Q: What does WC give for the (11-20) surface of In2NP [P3m1] (3.9 Å film)?
A: The VBM depth below vacuum is 5.4 eV.

Q: What does PBE+D3(BJ) give for a 2D slab of Sb2Te3 [R-3m] (3L)?
A: The VBM depth below vacuum is 4.6 eV.

Task: estimate the PBE+D3(BJ) result for a 2D slab of Pt3SSe5 [Cm] (layer count 1) (remark: doubtful).
Answer: VBM depth below vacuum 5.8 eV

Task: estimate the LDA result for a 2D slab of WS2 [P6_3/mmc] (2L).
Answer: VBM depth below vacuum 5.5 eV
In the lab, WS2 (R3m) shows an ionisation energy of 5.74 eV (film, 1 layer).

Q: What does vdW-DF-C09 give for a 2D slab of 3R-MoSe2 (layer count 1)?
A: The VBM depth below vacuum is 5.6 eV.

Task: estimate the r²SCAN result for Ca2NI(11-20) surface [R-3m] (slab thickness = 7.5 Å).
Answer: VBM depth below vacuum 3.5 eV

Q: What does GGA-PBE give for HfGeTe4(110) surface [Cmc2_1] (slab thickness = 7.7 Å)?
A: The VBM depth below vacuum is 4.7 eV.

Q: What does vdW-DF-C09 give for a sheet of Na2H6SnO6 [R-3] (1 layer)?
A: The VBM depth below vacuum is 6.1 eV.

Task: estimate the LDA result for a 2D slab of ordered Sn0.5Ge0.5Se [Pmc2_1] (2L) (remark: doubtful).
Answer: VBM depth below vacuum 5.0 eV

Task: estimate the HSE06@PBE result for a 2D slab of ordered SnS1.5Se0.5 [Pmc2_1] (layer count 1) (remark: doubtful).
Answer: VBM depth below vacuum 6.9 eV

Q: What does GGA-PBE give for ordered LiCl0.75Br0.25(010) surface [C2/m] (slab thickness = 9.1 Å)?
A: The VBM depth below vacuum is 6.5 eV.

Task: estimate the PBEsol+D3(BJ) result for a 2D slab of ordered Mg0.5Zn0.5Cl2 [P2/m] (layer count 1).
Answer: VBM depth below vacuum 8.1 eV